First-principles data

Experimentally, NbB2 (P6/mmm) has a formation enthalpy of -219 kJ/mol (298 K, calorimetry). According to r2SCAN, AlB2-type niobium diboride has a formation energy of -0.76 eV per atom.

At the r2SCAN+rVV10 level, the (11-22) surface of BaCu2 (P6/mmm) shows an electron work function of 2.60 eV.

According to r2SCAN+DMFT at 600 K with a fixed double counting, V7Fe17Ga8 (I4mm) (double counting: fixed, bands: r2scan, kelvin: 600) has a relative change in resistivity for a tenfold reduction in the assumed scattering rate of 38 % and an electronic contribution to the thermal conductivity of the paramagnetic phase at 600 K (DMFT) of 3.2 W/(m K).

At the r2SCAN level, Ba<sub>2</sub>Al<sub>3</sub>BS<sub>8</sub> (Pm) shows a reflectivity at 58.4 nm (TDDFT) of 9.3 %, a reflectivity at 30.4 nm (TDDFT) of 0.31 %, a TD-DFT optical penetration depth δ<sub>p</sub> at λ = 58.4 nm of 12.5 nm and a TD-DFT optical penetration depth δ<sub>p</sub> at λ = 30.4 nm of 158.9 nm.

According to r2SCAN+rVV10, the (100) surface of Cu2CdSnTe3S (Cm) (remark: may be polar) has a surface energy of 0.50 J/m^2.

At the r2SCAN+rVV10 level, GeSiAsP (R3m) shows a mean atomic volume of 22.3 Å^3/atom.

According to r2SCAN+U, LiNi6O7 (R-3) has a formation energy of -1.29 eV per atom.

At the r2SCAN+U level, Gd<sub>3</sub>Ti<sub>4</sub>SbO<sub>14</sub> (P2<sub>1</sub>) (remark: the magnetic order is undecided) shows a largest local moment of 6.86 μ_B, a magnetization of 0.00 T and an energy of the lowest non-ferromagnetic order relative to the ferromagnetic state of -1 meV per magnetic atom.

At the r2SCAN level, Zr2Nb3Co4CuSn5 (I-4m2) shows a D<sub>calc</sub> of 8.26 g/cm^3 and a cohesive energy of the solid of 5.03 eV per atom.

At the r2SCAN+rVV10 level, Tl<sub>4</sub>Si<sub>2</sub>Te<sub>5</sub>Se (C2) shows a D<sub>calc</sub> of 6.25 g/cm^3, a formation energy ΔE<sub>cp</sub> relative to the most competing phases of 44 meV/atom and a cohesive energy of the solid of 3.13 eV per atom.

At the r2SCAN+rVV10 level, HgMo<sub>3</sub>Se<sub>6</sub> (P-6m2) shows a formation energy of -0.67 eV per atom.

At the r2SCAN level, SrAu<sub>2</sub>Sn<sub>2</sub> (P4/nmm) shows a D<sub>calc</sub> of 9.47 g/cm^3, a formation energy ΔE<sub>cp</sub> relative to the most competing phases of -28 meV/atom, a cohesive energy of the solid of 3.58 eV per atom and a DOS(E<sub>F</sub>) of 0.37 per eV per atom.

At the r2SCAN+U level, CuMnCrO<sub>4</sub> (P4<sub>1</sub>22) shows a formation energy of -1.81 eV per atom.

At the r2SCAN+rVV10 level, BaSr<sub>2</sub>AlP<sub>3</sub> (Cmce) shows a magnetic moment of 0.00 Bohr magnetons per atom.

At the r2SCAN level, Tl<sub>4</sub>HfTiO<sub>6</sub> (Amm2) shows a computed Kane energy at the minimum direct band gap of 0.01 eV.

At the Boltzmann equation in the hybrid HSE06 level, InAl<sub>3</sub>As<sub>4</sub> (P-43m) (temperature: 300) shows an orientationally averaged κ<sub>ph</sub> at room temperature from the BTE with HSE06 force constants of 31.21 W/(m K), a lattice thermal conductivity along the least conductive direction at room temperature (BTE, HSE06) of 31.21 W/(m K), a ratio of κ<sub>L</sub> along the most conductive direction to that along the least conductive at room temperature (Boltzmann transport, HSE06) of 1.00, an average phonon linewidth as a percentage of frequency at room temperature from a BTE calculation at the HSE06 level of 0.35 % and a relative coherence contribution to the lattice thermal conductivity at room temperature (BTE, HSE06) of 0.63 %.